HSE gives W3HfN2 (P4mm, no. 99) a N(E) within ~0.4 eV of EF of 0.235 states/eV per atom. r2SCAN+rVV10 predicts that Se_Cl in SnCdSCl2 (Cmcm, no. 63) (1 in 12) has a unit-cell parameter a of 3.975 angstrom, a cell parameter along the b axis of 12.91 angstrom, a c-axis length of 9.537 angstrom, an average nearest-neighbor distance at the 3-coordinate dopant site of 2.763 angstrom and a volume change per atom of -0.833 %. GGA-PBEsol predicts that S_O (next to 2 Al and 1 Ti) in β-aluminum titanate (Cmcm, no. 63) (1 in 30) has a ΔE_sub of 4.76 eV. GGA-PBEsol gives neutral V_Mg in Zr4Mg3 (P63/m, no. 176) (28-atom cell, Zr-rich) a formation energy E_f of 1.84 eV. optPBE-vdW gives neutral Zn_Sc in ZnSc2Mg (P4/mmm, no. 123) (32-atom cell) a N(E) within ~0.4 eV of EF of 0.961 states/eV per atom. PET-OMAD-S+D3(BJ) (machine-learned potential) predicts that a sheet of 1T-HfS2 (P-3m1) (1 layer) has an E_f of -1.57 eV atom⁻¹. GGA-PBEsol gives a (001) film of Ti3Ni (about 8 Å thick) a vacuum work function of 4.04 eV. r²SCAN predicts that Cu_Ir in Ir3Ru (Pm-3m, no. 221) (1 in 24) has a N(E) within ~0.4 eV of EF of 0.850 states/eV per atom. r²SCAN gives Al_Si in magnesium orthosilicate (Mg2SiO4) (Fddd, no. 70) (1 in 4) a unit-cell parameter a of 5.838 angstrom, a cell parameter along the b axis of 9.375 angstrom, a c-axis length of 10.79 angstrom, an average nearest-neighbor distance at the 4-coordinate dopant site of 1.743 angstrom and a volume change per atom of 1.293 %. rVV10 predicts that a sheet of PdBr3 (C2/m, no. 12) (2 layers) (remark: doubtful: the cells may differ in a second way, such as a distortion that only some of them made, so their differences needn't come from the stated change) has a N(E) within ~0.2 eV of EF of 0.841 states/eV per atom. r²SCAN gives the (100) PdCs2I2Cl4 surface (I4/mmm, no. 139) (4.0 Å film) a surface formation energy of 0.17 J/m^2. HSE12s+SOC predicts that CrB-type YGe has a theoretical energy gap of 0.00 eV. In the lab, YGe (Cmcm) shows a band gap of 0 eV (metallic, no gap). SCAN+rVV10 gives Sc4YGd3O12 (Pm, no. 6) a net magnetic moment μ of 1.05 μB/atom. r²SCAN predicts that Sn substituting for Al (site 2 of 3) in La2Au3AgAl4 (C222) (1 in 12) has a ΔE_sub of 0.38 eV. HSE predicts that neutral V_O (next to 2 Hf and 1 Ti) in Ti2HfSiO8 (P2/m, no. 10) (48-atom cell) has a theoretical maximum bandgap in the neighbourhood of the Fermi energy of 2.206 eV, a M_tot per cell of 0.000 Bohr magnetons and a largest local spin magnetic moment μ_spin of 0.437 Bohr magnetons. HSE gives Nb3Ta2 (Fmmm, no. 69) a mean atomic volume of 18.0 A^3/atom. HSE gives Zr_Sn in chalcopyrite cadmium tin arsenide (I-42d, no. 122) (25% Zr) a theoretical maximum bandgap in the neighbourhood of the Fermi energy of 0.941 eV and a theoretical energy gap between occupied and unoccupied states of 0.941 eV. Experimentally, undoped CdSnAs2 (I-42d) has a band gap of 0.26 eV. GGA-PBEsol predicts that the (100) surface of W2B3 (Imm2) (7.6 Å film) has a surface formation energy of 3.80 J/m^2. r²SCAN gives Li_Na in double perovskite WLaMgNaO6 (C2/m, no. 12) (1 in 4) a unit-cell parameter a of 7.765 angstrom, a cell parameter along the b axis of 7.836 angstrom, a c-axis length of 7.876 angstrom, an average nearest-neighbor distance at the 4-coordinate dopant site of 2.348 angstrom and a volume change per atom of -0.280 %. HSE06+D3 predicts that a sheet of ZnSn3O4 (Amm2, no. 38) (3 layers) (remark: doubtful) has a conduction band minimum below the vacuum level of 2.42 eV. HSE gives neutral C_i in BiZn2Au10 (P-1, no. 2) (26-atom cell, from the pure elements) (remark: doubtful: it includes the strain energy of another functional's geometry) a formation energy E_f of 3.94 eV. HSEsol gives the (110) surface of Mg2AuAg (Fm-3m) (11.5 Å film) (remark: doubtful: it includes the strain energy of another functional's geometry) a surface formation energy of 1.02 J/m^2. rev-vdW-DF2 predicts that Au_Pt (site 1 of 4) in Ni3Pt4CoSi8 (Pm, no. 6) (1 in 8) (remark: doubtful: it includes the strain energy of another functional's geometry) has a ΔE_sub of 1.75 eV. HSE predicts that Cl substituting for O in LaVO4 (I41/a) (12.5% Cl) has a theoretical maximum bandgap in the neighbourhood of the Fermi energy of 3.105 eV, a theoretical energy gap between occupied and unoccupied states of 3.105 eV, a M_tot per cell of 1 Bohr magnetons and a largest local spin magnetic moment μ_spin of 0.779 Bohr magnetons. In experiments on undoped LaVO4 (monoclinic monazite, P21/c), the band gap is 3.5 eV (powder).